DFT results

crystal & space group & system & method & theoretical energy gap [eV] & measured \\
\hline
CdO4Zn3 & Cm, no. 8 & +2.25% (001) biaxial strain & DFT-PBEsol & 0.2 & CdO4Zn3 (alloy, P63mc): band gap = 2.46 eV (film, near-band-edge luminescence) \\